DFT results

* BN (Fmm2): non-SCC DFTB+LJ (tight binding) calculated smallest direct gap 3.842 eV [expt.: BN (hexagonal (layered), P63/mmc): smallest direct gap = 6.42 eV (film, 300 K, photocurrent excitation spectroscopy)]